First-principles data

Sc2Pb2CP2 in P-6m2 was studied in PET-OMAD-S (machine-learned potential), where its volume equals 21.6 Å³/atom.
monoclinic In<sub>3</sub>PAsSb in Cm ((100) biaxial strain, ε = -1.2%) was studied in SevenNet-l3i5 (machine-learned potential), where its volume equals 30.2 Å³/atom.
hexagonal CsBa<sub>2</sub>PCl<sub>2</sub> in P-6m2 was studied in LDA, where its volume equals 34.1 Å³/atom.
rhombohedral CdZnSn<sub>2</sub>O<sub>6</sub> in R3 ((0001) biaxial strain, ε = -0.5%) was studied in PBEsol, where its volume equals 12.1 Å³/atom.
monoclinic FeNi<sub>3</sub>B<sub>4</sub> in Pm was studied in PET-OMat-S (machine-learned potential), where its volume equals 8.0 Å³/atom.
Within MACE-MPA-0+D3(BJ) (machine-learned potential), trigonal Mo<sub>2</sub>SSe<sub>2</sub>Te in P3m1 ((0001) biaxial strain, ε = +1.5%) is found to have a volume of 21.2 Å³/atom.
tetragonal NaGa<sub>4</sub> in I4/mmm (-0.5% uniaxial deformation along [001]) was studied in PBEsol, where its volume equals 19.9 Å³/atom. As measured, unstrained NaGa4 (I4/mmm) has a volume of 20.17 Å³/atom (diffraction).
tetragonal Zr<sub>3</sub>Si<sub>2</sub>O<sub>10</sub> in I4/mmm (external pressure of 1.5 GPa) was studied in PET-OMat-S (machine-learned potential), where its volume equals 10.0 Å³/atom.
Within PBE, tetragonal Ba<sub>2</sub>Pd<sub>4</sub>PGe<sub>3</sub> in P4mm is found to have a volume of 21.3 Å³/atom.
Within PBE, hexagonal Tb<sub>8</sub>CoGa<sub>3</sub> in P6<sub>3</sub>mc is found to have a volume of 25.5 Å³/atom.
Within PBE+D3(BJ), TaWSe2Te2 in P-6m2 is found to have a volume of 22.3 Å³/atom.
Within PBE, tetragonal TaW<sub>6</sub> in I4/mmm ((001) biaxial strain, ε = +0.75%) is found to have a volume of 16.6 Å³/atom.
rhombohedral ScGa<sub>3</sub>B<sub>4</sub>O<sub>12</sub> in R32 was studied in MACE-MPA-0 (machine-learned potential), where its volume equals 9.6 Å³/atom.
Within PBEsol, rock salt GeSe in Fm-3m is found to have a volume of 21.5 Å³/atom. Experiment gives GeSe (Pnma) a volume of 22.91 Å³/atom (diffraction).
rhombohedral Sr<sub>2</sub>Mn<sub>17</sub>C<sub>3</sub> in R-3m was studied in PBE, where its volume equals 12.5 Å³/atom.
Within rigid-ion Morse (force field), orthorhombic SnSiO<sub>4</sub> in Cmmm ((010) biaxial strain, ε = +1%) is found to have a volume of 10.2 Å³/atom.
layered LiNiO<sub>2</sub> in R-3m ((0001) biaxial strain, ε = +2.4%) was studied in PBE, where its volume equals 8.9 Å³/atom.
monoclinic InGa<sub>3</sub>Al<sub>2</sub>Sb<sub>6</sub> in Cm (-0.8% uniaxial deformation along [010]) was studied in PBEsol, where its volume equals 29.7 Å³/atom.
rhombohedral Ta<sub>2</sub>N in R-3m was studied in PET-OMAD-S (machine-learned potential), where its volume equals 13.1 Å³/atom.
Within PBE, monoclinic GeSi<sub>5</sub>N<sub>8</sub> in Pm is found to have a volume of 11.0 Å³/atom.
Within PET-OMAD-S (machine-learned potential), tetragonal GeGa in I-4m2 is found to have a volume of 18.1 Å³/atom.
Within PBE, cubic CsRbPtI<sub>6</sub> in F-43m is found to have a volume of 44.1 Å³/atom.
Within PBEsol, hexagonal Rh<sub>2</sub>Al<sub>5</sub> in P6<sub>3</sub>/mmc ((10-10) biaxial strain, ε = +1%) is found to have a volume of 15.2 Å³/atom.
Within PBE, orthorhombic ScIn<sub>2</sub>GaN<sub>4</sub> in Cmmm (+1.5% uniaxial deformation along [001]) is found to have a volume of 12.0 Å³/atom.
tetragonal MgHfAs<sub>2</sub> in I-42d was studied in PET-OMat-S (machine-learned potential), where its volume equals 28.0 Å³/atom.
Within PBE, hexagonal MoC in P6<sub>3</sub>/mmc (external pressure of 10 GPa) is found to have a volume of 10.2 Å³/atom.
cubic KO<sub>4</sub>Cl in F-43m was studied in PBE+D3, where its volume equals 17.8 Å³/atom. When KO4Cl (F-43m) is measured, the volume is 17.37 Å³/atom (diffraction).
orthorhombic Pt<sub>3</sub>Zn<sub>3</sub>GaSn in Amm2 was studied in PET-OMAD-S (machine-learned potential), where its volume equals 15.3 Å³/atom.
Within GFN1-xTB (tight binding), InAs is found to have a volume of 28.2 Å³/atom. Measurements on it find a volume of 27.79 Å³/atom (diffraction).
rhombohedral GeSi<sub>3</sub> in R3m was studied in Tersoff (force field), where its volume equals 20.6 Å³/atom.
Within PBE+D3(BJ), orthorhombic InB<sub>3</sub>N<sub>3</sub>P in Pmm2 is found to have a volume of 12.3 Å³/atom.
monoclinic AlB<sub>3</sub>N<sub>4</sub> in C2/m (external pressure of 4 GPa) was studied in PBE+D3(BJ), where its volume equals 8.9 Å³/atom.